crystal  symmetry  case  measured  theory  remark  result
InGaSe2  -  sheet  -  PBE  doubtful  hole effective mass (harmonic mean over directions) 2.924 m₀
BiSbTe3  -  nanosheet  -  optB86b-vdW  -  computed electronic band gap 0.81 eV
ReSSe  No. 187  using the WSSe cell parameters  -  PBEsol  -  magnetic moment per atom 0.03 μB/atom
TlGaPAs  No. 25  -  -  MACE-MPA-0 (machine-learned potential)  -  G_VRH 20.83 GPa; modulus of elasticity (Hill average) 55.86 GPa; Hill-averaged Poisson ratio 0.341; v_L (polycrystal) 3.744 km/s; isotropic aggregate V_S 1.841 km/s; Debye temperature from elastic constants 208.6 K
Nb2CoInS2  No. 6  (001) in-plane biaxial strain of +1.5%  -  LDA  -  DOS near E_F (about ±0.2 eV) 0.526 states/eV per atom
HfWO5  No. 7  applied [010]–[100] shear of +1.5%  -  PBE  -  ⟨d_NN⟩ 1.892 Å; shortest W–X distance (X in the first shell) 1.790 Å; longest W bond length in the first coordination shell 2.107 Å
Zr4Al3C6  No. 194  at 10 GPa  -  PBEsol  -  DOS near E_F (about ±0.4 eV) 0.095 states/eV per atom
Au3Ag3Sn2  No. 25  -1.6% uniaxial strain parallel to [010]  -  LDA  doubtful  DOS near E_F (about ±0.2 eV) 0.310 states/eV per atom
NaAlSiO4  No. 173  -  NaAlSiO4 (carnegieite (triclinic)): density = 2.51 g/cm³  PBE  -  density 2.329 g/cm3; ⟨d_NN⟩ 1.762 Å; a-axis length 5.124 Å; c lattice constant 8.911 Å; average nearest-neighbor distance at the 9-coordinate Na site 2.856 Å
D022 tantalum trialuminide  -  +2% uniaxial strain parallel to [001]  unstrained TaAl3 (I4/mmm): a = 3.841, c = 8.54 Å, density = 7.02 g/cm³ (298 K)  PBE  -  a-axis length 3.850 Å; c lattice constant 8.745 Å; density 6.710 g/cm3; ⟨d_NN⟩ 2.722 Å; shortest Al–X distance (X in the first shell) 2.722 Å; longest Al bond length in the first coordination shell 2.913 Å
MgSnAs2  No. 160  -4.5% uniaxial strain parallel to [0001]  -  PBEsol  doubtful  DOS near E_F (about ±0.2 eV) 0.062 states/eV per atom
LaCuNCl  No. 160  at 1.5 GPa  -  MS2  -  computed E_g (direct) 2.399 eV
wurtzite AlSb  P63mc  -  AlSb (cubic, F-43m): formation enthalpy = -50.2 kJ/mol (298 K)  PBEsol  -  formation enthalpy -0.11 eV/atom
Co5CuSn2  No. 25  -  -  MACE-MPA-0 (machine-learned potential)  -  mean atomic volume 13.2 Å³ per atom
hcp palladium  No. 194  -  Pd (Fm-3m): Debye temperature = 274 K (low-temperature value)  PBEsol  -  Debye temperature from elastic constants 263.8 K
In2GaAl3N6  No. 156  at 10 GPa  -  PBEsol+D3(BJ)  -  hole effective mass (harmonic mean over directions) 0.549 m₀
KScZr2O6  No. 38  -  -  r2SCAN  -  mean atomic volume 14.1 Å³ per atom
GaN (gallium nitride)  -  nanosheet  -  r2SCAN  -  electron band mass 0.24 m₀
Ga3AlPAs3  Cm  -  -  PBE  -  average nearest-neighbor distance at the 4-coordinate As site 2.478 Å
TiBrCl  No. 129  -  -  PBE  -  hole effective mass (harmonic mean over directions) 2.447 m₀; maximum atom-resolved spin moment 1.632 μ_B
Sn2RuTaO6  Fm-3m  -  -  r2SCAN  -  DOS near E_F (about ±0.2 eV) 0.279 states/eV per atom; spin polarization near the Fermi level -99.50 %; maximum atom-resolved spin moment 0.802 μ_B
WMoS3Se  No. 156  +1.6% biaxial strain parallel to (0001), zero out-of-plane strain  -  rev-vdW-DF2  -  energy difference ΔE with respect to the unstrained lattice 8.090 meV atom⁻¹; mean in-plane normal stress in the tension-positive convention 4.189 GPa
GaYN2  No. 8  -  -  r2SCAN  -  electron band mass 0.30 m₀
RuNiGe2  P21/m  +2.4% biaxial strain in the (001) plane, other dimensions held  -  PBE  -  computed electronic band gap 0.00 eV
YScAl2O6  No. 14  -  -  r²SCAN+D3(BJ)  doubtful: it includes the strain energy of another functional's geometry  formation enthalpy -3.41 eV/atom
bcc tungsten  -  -  bulk modulus = 311 GPa (bcc)  PBE  -  B_0 306 GPa
La2TiAlS6  No. 123  -  -  MACE-MPA-0 (machine-learned potential)  -  mean atomic volume 20.8 Å³ per atom
Li5TaO5  C2/m  +1.5% uniaxial strain along [100], other dimensions held  -  TPSS  -  computed electronic band gap 3.86 eV
TlBr (thallium bromide)  -  nanosheet  -  LDA  -  computed electronic band gap 2.84 eV
In7Ga  Cmmm  +1.5% uniaxial strain along [100]  -  PBE  -  a-axis length 6.568 Å; b-axis lattice constant 9.827 Å; c lattice constant 6.559 Å; density 6.852 g/cm3; ⟨d_NN⟩ 3.249 Å; shortest In–X distance (X in the first shell) 3.219 Å
Pb2NbSnO6  No. 107  -  -  SCAN  doubtful: it includes the strain energy of another functional's geometry  formation enthalpy -1.83 eV/atom
fcc tin  -  -  -  PBE  doubtful  Fermi-surface average of v_F 14.37 10⁵ m/s